HSE06 hybrid DFT predicts that rhombohedral Al$_4$GaN$_2$P$_3$ in R3m, no. 160 (remark: doubtful: it includes the strain energy of another functional's geometry) has a formation energy of -0.6 eV/atom.
DFT (PBEsol) predicts that orthorhombic CoPtRhV in Pmmm, no. 47 (remark: without LO-TO splitting) has a highest zone-center phonon frequency of 241 cm-1.
GAM gives Zn4STe3 in P3m1 a lowest optical phonon at the zone centre (negative if imaginary) of 41.43 cm⁻¹.
HSEsol predicts that cubic GeO$_3$Zr in Pm$\bar{3}$m, no. 221 has a calculated band gap of 2.5 eV.
vdW-DF3-opt2 predicts that tetragonal BiCu$_2$ScSe$_4$ in I$\bar{4}$2m, no. 121 has a formation energy of -0.5 eV/atom.
r²SCAN0 predicts that monoclinic O$_9$Si$_4$Sn in C2, no. 5 (P = 4.5 GPa) has a calculated smallest direct gap of 5.340 eV.
HSE06 hybrid DFT predicts that orthorhombic BaO$_8$Sr$_3$ in Pmm2, no. 25 has a calculated smallest direct gap of 4.588 eV and a median energy of the optical transitions of 11.48 eV.
rVV10 gives C4H12F4O2Te2Pb2 in P-1 (at 4.5 GPa) a mean electron effective mass of 0.78 m_e.
DFT (PBEsol) gives Ca2LuAgTe4 in P2/m (remark: doubtful: the gap is so narrow that the bands may be inverted) a hole mass (harmonic mean over directions) of 0.390 m_e.
DSH predicts that triclinic C$_4$H$_4$O$_2$ in P$\bar{1}$, no. 2 (P = 1 GPa) has a calculated smallest direct gap of 7.462 eV.
r²SCAN+D3(BJ) gives monoclinic C$_{10}$H$_4$Br$_4$N$_2$ in Cc, no. 9 (P = 2 GPa) a lattice constant a of 7.627 Å, a lattice constant b of 19.77 Å, a lattice constant c of 7.859 Å, a density of 2.920 g/cm³, a mean distance to the nearest neighbour of 1.345 Å and a shortest distance from Br to its first shell of neighbours of 1.893 Å. Experimentally, C10H4Br4N2 (Cc) has a = 8.111, b = 20.376, c = 8.266 Å (110 K, X-ray diffraction, on the paper's own axes).
r2SCAN meta-GGA gives orthorhombic Ag$_2$CrFSe$_2$ in Pmmn, no. 59 (spin-unpolarized) a lattice constant a of 3.305 Å, a lattice constant b of 4.686 Å, a lattice constant c of 13.46 Å, a density of 7.083 g/cm³ and a mean distance to the nearest neighbour of 2.434 Å.
HSE06 hybrid DFT gives orthorhombic Co$_6$IrNi$_5$ in Cmmm, no. 65 (uniaxially strained by +4.5% along [001]) a density of states within about 0.4 eV of the Fermi level of 0.410 states/eV per atom, a spin polarisation near the Fermi level of -43.59 % and a largest spin moment on one atom of 2.210 μB.
HSE06 hybrid DFT predicts that Hg2MgPbTe4 in I-42m (constrained to the MgCdHg2Te4 lattice) has a calculated smallest direct gap of 1.700 eV.
SevenNet-0 (machine-learned potential) gives cubic LiPd$_2$ in Fd$\bar{3}$m, no. 227 a formation energy of -0.2 eV/atom.
rVV10 gives C4H3F2N in Pbca a mean electron effective mass of 0.66 m_e.
DFT (PBEsol) gives NaLi2MoO4 in P-421m a formation energy of -1.6 eV/atom.
HSE06 hybrid DFT gives monoclinic CdGePSb in Pc, no. 7 (P1 ordering, 50% unlike pairs) (remark: doubtful: the gap is so narrow that the bands may be crossed or inverted) a calculated band gap of 0.1 eV.
SCAN predicts that orthorhombic AsGaInN in Pmm2, no. 25 has a calculated band gap of 0.0 eV.
r2SCAN meta-GGA gives Ni3AgSn3 in Cm a calculated band gap of 0.0 eV.
HSE06+D3(BJ) gives trigonal Se$_8$Sn$_3$V in P$\bar{3}$m1, no. 164 ((0001) in-plane biaxial strain of -1.5%) a net magnetic moment of 0.1 μB/atom.
DFT-LDA gives tetragonal Mg$_4$RbSb$_3$ in P4/mmm, no. 123 a volume of 30 Å³/atom.
r2SCAN meta-GGA gives hexagonal Bi$_2$CaO$_6$Sn in P$\bar{6}$m2, no. 187 a volume of 16 Å³/atom.
Tersoff (force field) predicts that 87R-SiC in R3m (-1.5% uniaxial strain along [1-100]) has an energy relative to the unstrained cell of 3.305 meV/atom and a uniaxial stress, positive in tension of -6.811 GPa.
r2SCAN meta-GGA predicts that triclinic CoMoNb in P1, no. 1 (remark: doubtful: it includes the strain energy of another functional's geometry) has an energy relative to the I4mm order of 63.04 meV/atom.
PET-OMat-S (machine-learned potential) gives Ti5Ru3 in Im-3m a formation energy of -0.5 eV/atom.
r²SCAN+rVV10 predicts that monoclinic Mo$_2$STe$_3$ in Pm, no. 6 has a density of 6.895 g/cm³, a mean distance to the nearest neighbour of 2.585 Å, a lattice constant a of 6.299 Å, a lattice constant b of 3.378 Å, a lattice constant c of 6.867 Å and a β of the conventional cell of 90.87 °.
rVV10 predicts that Hf3Te2 in I4/mmm (+1.5% uniaxial strain along [100]) has a volume of 26 Å³/atom.
PET-OMAD-S (machine-learned potential) predicts that hexagonal Au$_6$GaZn in P$\bar{6}$m2, no. 187 has a shear modulus (Hill average) of 14.40 GPa, a Young's modulus (Hill average) of 41.82 GPa, an elastic constant C11 of 170.7 GPa, an elastic constant C12 of 136.3 GPa, an elastic constant C13 of 132.0 GPa and an elastic constant C33 of 168.5 GPa.
vdW-DF3-opt1 gives hexagonal N$_3$W$_2$ in P6$_3$/mmc, no. 194 (P = 6 GPa) a calculated band gap of 0.0 eV.
r²SCAN+D4 predicts that CH3F2NOS in P-1 (at 0.5 GPa) has a calculated smallest direct gap of 5.758 eV.
MACE-MPA-0 (machine-learned potential) predicts that monoclinic Ti$_2$W$_5$ in C2/m, no. 12 (remark: without LO-TO splitting) has a highest zone-center phonon frequency of 281 cm-1.